Calculated properties

Compound, Space group, Case, Functional, Volume [Å³ per atom], measured
CuAuNi2, #65, -, PBEsol, 12.4, -
Mg5SSeTe3, #160, [0001] axis strained uniaxially by +0.8%, PET-MAD-S 1.6+D3(BJ) (machine-learned potential), 29.3, -
Ti4Co7Ni, P2/m, at 10 GPa, EAM (force field), 12.4, -
ScInAlN3, P3m1, -0.75% uniaxial strain along [1-100], TPSS, 10.9, -
ZrHf2Se5S, #8, -, PET-MAD-S 1.6 (machine-learned potential), 25.0, -
Ga2CuRh, #119, -, SCAN+rVV10, 13.1, -
TeAsBr, #156, -, rev-vdW-DF2, 28.7, -
AgMgBaGe2, #119, -, PET-OMAD-S (machine-learned potential), 22.9, -
RhMnTiSi, #216, -, PET-OMat-S (machine-learned potential), 12.8, -
Al2GaP3, #156, [0001] axis strained uniaxially by -2.4%, r²SCAN, 20.1, -
CuV2O6, P-1, -0.5% uniaxial strain along [001], MACE-MPA-0+D3(BJ) (machine-learned potential), 12.3, -
Pb5S3Te2, #119, -, rVV10, 35.9, -
LiNi5, #123, -, rev-vdW-DF2, 11.0, -
Li3SeH, Pm-3m, -, rSCAN, 12.3, -
Zn10PdNi, #12, -, r²SCAN, 13.5, -
Zn2AuPt3, #123, -, PBEsol, 14.6, -
Zn2MgO3, #119, -, PET-MAD-S 1.6 (machine-learned potential), 11.8, -
rutile ruthenium dioxide, -, ε_biax = +2% in the (110) plane, LDA, 10.4, unstrained RuO2 (P42/mnm): volume 10.45 Å³/atom (diffraction)
CuPtMg2, #225, -, PBEsol, 15.2, -
CuTaGe2, #129, -, r2SCAN+SOC, 15.1, -
InZnTi4O2, #187, ε_biax = +2.4% in the (10-10) plane, HISS, 13.8, -
Ir2ZrHfAs2, #115, -, PET-OMat-S (machine-learned potential), 19.4, -
Pb2SrCs2Se4, #12, ε_biax = -0.5% in the (001) plane, PBEsol, 35.1, -
Ba5SSe4, Immm, -, LDA, 33.4, -